| Compound | Symmetry | Theory | Remark | Result | measured |
|---|---|---|---|---|---|
| WZ gallium arsenide | - | r2SCAN+rVV10 | - | volume 22.5 Å³/atom | GaAs (F-43m): volume 22.59 Å³/atom (diffraction) |
| Cu₂RbBr₃ | Cmcm, no. 63 | r2SCAN+rVV10 | - | bulk modulus K 20 GPa | - |
| AlInCu₂S₄ | I4̄, no. 82 | derived from DFT (r2SCAN) | - | starting DFT (r2SCAN) gap for G0W0 1.18 eV | - |
| Mn₄N₃ | I4/mmm, no. 139 | r2SCAN | - | formation energy per atom -0.56 eV per atom | - |
| Cu₂LaO₄ | C2/c, no. 15 | r2SCAN+U | the magnetic order is undecided | largest site-resolved magnetic moment 0.63 μB; J_s 0.14 T; energy of the lowest non-ferromagnetic order relative to the ferromagnetic state 1 meV per magnetic atom | - |
| CuCaLi₃N₂ | Imma, no. 74 | r2SCAN | - | volume 12.7 Å³/atom | - |
| Ga₃Cu₃Te₄Se₂ | C2, no. 5 | r2SCAN+rVV10 | - | calculated electronic band gap 0.65 eV | - |
| BaYSi4N7 | P63mc | HSE06 | - | calculated smallest direct band-gap energy E_g,dir 4.41 eV | optical gap 4.9 eV (for creating an exciton, at an unstated temperature, by diffuse reflectance) |